Computed values

Calculations on Br4 O4 Sc3 V1 (Fmm2, #42) with vdW-DF yield a largest spin moment on one atom of 1.877 μB. With PBEsol+SOC, we obtain for CoFCl (P21/m) a largest spin moment on one atom of 2.572 μB and a largest orbital moment on one atom, in size of 0.218 μB. Calculations on Eu4MgSe2Te3 (R3m) with HSE06 hybrid DFT yield a largest spin moment on one atom of 6.955 μB. Calculations on Cr1 O3 Y1 (R-3c, #167) with SCAN+rVV10 (remark: not the ground state) yield a largest spin moment on one atom of 2.774 μB. As measured, Cr1 O3 Y1 (orthorhombic perovskite, Pnma) has an ordered moment of 3 μB (for Cr, neutron diffraction). With HSE06 hybrid DFT, we obtain for Cl6 Cr1 Cs1 Na1 (P312, #149) a largest spin moment on one atom of 2.764 μB. Calculations on Cl4 O4 Sc3 V1 (Fmm2, #42) with HSE12 yield a largest spin moment on one atom of 1.665 μB. Calculations on CsNdS2 (P63/mmc) with DFT (PBEsol) yield a largest spin moment on one atom of 2.910 μB. Calculations on Ba2 Er1 O6 P1 (Fm-3m, #225) (+1.6% [110] uniaxial strain) with r2SCAN meta-GGA yield a largest spin moment on one atom of 2.916 μB, an energy relative to the unstrained cell of -154.4 meV/atom and a uniaxial stress, positive in tension of 3.524 GPa. Calculations on O4 Rb4 Ru1 (C2/m, #12) ([100]–[010] shear strain: +1.12%) with SCAN+rVV10 yield a largest spin moment on one atom of 1.328 μB. Calculations on Al1 As4 Ga1 In1 V1 (Pm, #6) (+0.8% [100] uniaxial strain) with r2SCAN meta-GGA yield a largest spin moment on one atom of 1.924 μB, an energy relative to the unstrained cell of 0.414 meV/atom and a uniaxial stress, positive in tension of 0.681 GPa. Calculations on MoVTe4 (P-6m2) (-4.5% uniaxial strain along [1-100], other dimensions held) with r2SCAN+rVV10 yield a largest spin moment on one atom of 1.187 μB, an energy relative to the unstrained cell of 20.02 meV/atom and a uniaxial stress, positive in tension of -5.721 GPa. With DFT-LDA, we obtain for VN2F4 (P-1) a largest spin moment on one atom of 0.984 μB. With r2SCAN50, we obtain for Gd1 O2 Sc1 (R-3m, #166) a largest spin moment on one atom of 6.855 μB. Calculations on Cu1 O3 Se1 (P2<sub>1</sub>/m, #11) with HISS yield a largest spin moment on one atom of 0.793 μB. In the lab, Cu1 O3 Se1 (monoclinic, P21/c) shows an ordered moment of 0.46 μB (for Cu, 1.5 K, neutron diffraction). Calculations on Ba1 Bi2 Mn2 (I4/mmm, #139) (at 2 GPa) with r2SCAN+rVV10 yield a largest spin moment on one atom of 4.296 μB. Measurements on Ba1 Bi2 Mn2 (I4/mmm) find an ordered moment of 3.83 μB (for Mn, at 4 K, by neutron diffraction, on a single crystal). Calculations on MgVO2 (C2/m) (+2% uniaxial strain along [100]) with WC yield a largest spin moment on one atom of 1.971 μB. Calculations on Al1 In2 P2 Sb2 Ti1 (P1, #1) with HSE06 hybrid DFT yield a largest spin moment on one atom of 0.874 μB. With DFT-LDA, we obtain for Cs2 F5 Mo1 (P4/mmm, #123) (remark: not the ground state) a largest spin moment on one atom of 2.519 μB. With HSE06 hybrid DFT, we obtain for CaCuF6 (R-3) (+1.6% biaxial strain in the (0001) plane, other dimensions held) a largest spin moment on one atom of 0.580 μB. Calculations on SbCrF6 (R-3) with r2SCAN50 yield a largest spin moment on one atom of 2.619 μB. With DFT-LDA, we obtain for Br3 Cs2 F3 K1 Mo1 (Fmm2, #42) a largest spin moment on one atom of 1.542 μB. Calculations on Cs1 F6 Os1 (R-3, #148) (+3% [1-100] uniaxial strain) with HSE06 hybrid DFT yield a largest spin moment on one atom of 1.728 μB, an energy relative to the unstrained cell of 0.678 meV/atom and a uniaxial stress, positive in tension of 0.408 GPa. With DFT-LDA, we obtain for MoBr3 (R-3c) (remark: not the ground state; doubtful: a missing or small moment may come from starting with too little spin, or none) a largest spin moment on one atom of 0.000 μB. Calculations on Cs1 Eu1 S2 (P6<sub>3</sub>/mmc, #194) with HISS yield a largest spin moment on one atom of 6.035 μB.